Calculated properties

monoclinic CsRb$_{2}$NbSe$_{3}$Te (space group Cm), ε_[010] = +1%, uniaxial by HISS -> mean atomic volume 40.3 Å³/atom
orthorhombic BaAg$_{2}$SiSe$_{4}$ (space group I222) by SevenNet-0 (machine-learned potential) (remark: without LO-TO splitting) -> highest optical phonon frequency at Γ 368 1/cm
monoclinic In$_{2}$Ga$_{4}$AsP$_{3}$Sb$_{2}$ (space group C2) by PET-OMAD-S (machine-learned potential) -> formation energy from the elements -0.20 eV atom⁻¹
cubic titanium trialuminide by HSEsol -> DOS near E$_{F}$ (about ±0.4 eV) 0.428 states/eV per atom
rhombohedral Sr$_{2}$PtPd$_{3}$ (space group R$\bar{3}$m), biaxially strained by +1.6% in the (10$\bar{1}$0) plane, cell otherwise fixed by GGA-PBEsol -> calculated band gap 0.00 eV
hexagonal GaAlTe$_{2}$ (space group P$\bar{6}$m2) by PET-OMAD-S+D3(BJ) (machine-learned potential) -> compression modulus 36 GPa
SiP (space group R-3m) by r2SCAN+D3(BJ) -> calculated direct gap E$_{g}$,dir 2.279 eV [observed: SiP (Cmc21): band gap 1.71 eV]
orthorhombic Tl$_{2}$SCl$_{6}$ (space group Immm) by PET-MAD-S 1.6 (machine-learned potential) -> compression modulus 19 GPa